- IrCu₃Al₄ (P4/mmm): MACE-MPA-0 (machine-learned potential) cell volume per atom 13.3 Å³/atom
- Mg₂Sc₂Co (I4/mmm): LAK (remark: doubtful: it relaxed to a cell whose proportions differ from the given one's by over 8%) cell volume per atom 20.8 Å³/atom
- Zr₂Ti₂CrN₅ (Cm), up-up-down spin configuration: GGA-PBEsol cell volume per atom 10.1 Å³/atom
- TaNb3As2P2 (C2), +4.5% biaxial strain in the (001) plane: GGA-PBEsol cell volume per atom 17.5 Å³/atom
- Re₂CrMn₃ (R3̄m): r²SCAN cell volume per atom 11.8 Å³/atom
- Hf₅C₄O (Immm): HSE cell volume per atom 12.4 Å³/atom
- K₂PtBr₆ (P4/mnc), (001) in-plane biaxial strain of +1.5%: PET-OMAD-S (machine-learned potential) cell volume per atom 30.2 Å³/atom [observed: unstrained K2PtBr6 (Fm-3m): volume 30.80 Å³/atom (diffraction)]
- ordered InP₀.₄As₀.₆ (I4̄m2): PET-MAD-S 1.6 (machine-learned potential) cell volume per atom 27.3 Å³/atom
- Hf₃Ga₃Al₂ (Pmmm): HSEsol cell volume per atom 17.4 Å³/atom
- MnCoF6 (R-3): HSE (remark: not the ground state) cell volume per atom 12.7 Å³/atom
- wurtzite MgSe (P6₃mc): WC cell volume per atom 26.7 Å³/atom
- MnRhCoGe (F4̄3m), under uniaxial strain of -1% in the [111] direction: PET-OMat-S (machine-learned potential) cell volume per atom 13.0 Å³/atom